DFT results

1. Cu2CdGeS2Se2 (Fmm2), (001) biaxial strain, ε = -3.6%: DFT-LDA (remark: doubtful: the gap is so narrow that the bands may be crossed or inverted) calculated smallest direct gap 0.110 eV
2. InGa6As5Sb2 (Imm2), under 4.5 GPa: TASK calculated smallest direct gap 0.990 eV
3. Mg3Zn2S3Se2 (R3m): M05-2X calculated smallest direct gap 5.547 eV
4. Sc3InAl2N6 (P-3m1): vdW-DF2 calculated smallest direct gap 2.160 eV
5. MgZn4Se2Te3 (I-4m2), under uniaxial strain of +1.2% in the [001] direction: HISS+SOC calculated smallest direct gap 2.101 eV
6. K4H4TeSSe2 (Cm): HSE calculated smallest direct gap 3.731 eV, hole mass (harmonic mean over directions) 1.013 m_e
7. Na2MgCl4 (sodium magnesium chloride) (Cmmm): GW (G0W0 from HSE06) calculated smallest direct gap 8.669 eV
8. Mg3BeP2O (P4/mmm): GW (G0W0 from HSE06) calculated smallest direct gap 1.305 eV
9. beta-plumbous oxide (Pbcm), (100) biaxial strain, ε = +1%: DFT-LDA calculated smallest direct gap 2.204 eV [measured: unstrained PbO (P4/nmm): smallest direct gap = 2.84 eV (300 K, optical absorption)]
10. Al6PAs5 (C222): HSE calculated smallest direct gap 2.118 eV
11. ScAuGe (F-43m), -1.6% uniaxial strain along [111]: GW (G0W0 from HSE06) calculated smallest direct gap 1.152 eV
12. Ca3SnS4 (calcium tin sulfide) (P4/mmm): HISS calculated smallest direct gap 0.941 eV
13. In2AlP2Sb (Cm), lattice fixed to that of In2AlP2As: PBE0 calculated smallest direct gap 1.854 eV
14. trilithium tantalate (Li3TaO4) (I-42m): HSE calculated smallest direct gap 7.294 eV [measured: Li3TaO4 (alloy, Fm-3m): smallest direct gap = 4.95 eV (diffuse reflectance)]
15. AuCuGa2O4 (gold copper gallium oxide) (P-6m2): HSE calculated smallest direct gap 2.946 eV
16. Ga2Al3P3As2 (R3m), (0001) biaxial strain, ε = +0.5%: HSE calculated smallest direct gap 2.195 eV
17. ScGaAl2N4 (scandium gallium aluminum nitride) (Pm), biaxially strained by -1.5% in the (100) plane, cell otherwise fixed: MGGAC calculated smallest direct gap 4.258 eV
18. Mg2SnPbPAs3 (P1): WC calculated smallest direct gap 0.222 eV
19. Al3B2As5 (Imm2): mBJ calculated smallest direct gap 1.321 eV
20. 3R-tungsten(IV) selenide (R3m), biaxially strained by +1% in the (0001) plane, cell otherwise fixed: HSE06+D3(BJ) calculated smallest direct gap 2.115 eV, energy relative to the unstrained cell 3.100 meV/atom, mean in-plane stress, positive in tension 2.730 GPa [measured: unstrained WSe2 (P63/mmc): smallest direct gap = 1.62 eV (spectroscopic ellipsometry)]
21. SrPtWO6 (strontium platinum tungsten oxide) (P312): PBE0 calculated smallest direct gap 4.246 eV
22. Al2InGaN4 (aluminum indium gallium nitride) (Amm2): DFT-LDA calculated smallest direct gap 1.837 eV
23. zinc metasilicate (ZnSiO3) (R3c): HSE calculated smallest direct gap 5.790 eV, hole mass (harmonic mean over directions) 2.073 m_e
24. CdZnSeTe (I212121), at 2 GPa: r2SCAN+SOC calculated smallest direct gap 1.025 eV
25. Na2Ga2OSe3 (C2), +0.5% uniaxial strain along [010]: HISS+SOC calculated smallest direct gap 3.439 eV
26. Ba2MgS2I2 (I4/mmm): TPSSh calculated smallest direct gap 3.432 eV
27. Zn7S3Te4 (Imm2), +4.5% [001]/[100] shear strain: TASK calculated smallest direct gap 1.930 eV
28. KBr (P42/mnm): HSE calculated smallest direct gap 5.422 eV [measured: KBr (Fm-3m): band gap = 7.4 eV]
29. Ga3AlAs4 (gallium aluminum arsenide) (Pmm2): GGA-PBEsol calculated smallest direct gap 0.753 eV [measured: Ga0.75Al0.25As (alloy, F-43m): band gap = 1.81 eV (film, 300 K, direct, reflectivity)]
30. Ba3Zn2P4 (barium zinc phosphide) (C2/m): HSE calculated smallest direct gap 0.358 eV, shear modulus (Hill average) 31.63 GPa, Young's modulus (Hill average) 77.99 GPa, Poisson's ratio (Hill average) 0.233, longitudinal speed of sound in a polycrystal 4.372 km/s, transverse speed of sound in a polycrystal 2.580 km/s
31. 3R-molybdenum(IV) selenide (R3m): optPBE-vdW calculated smallest direct gap 1.390 eV [measured: MoSe2 (P63/mmc): smallest direct gap = 1.55 eV (single crystal, 300 K, A exciton transition energy, exciton binding not added, piezoreflectance)]
32. Ca6Se3O2 (C2/m): GW (G0W0 from HSE06) calculated smallest direct gap 1.810 eV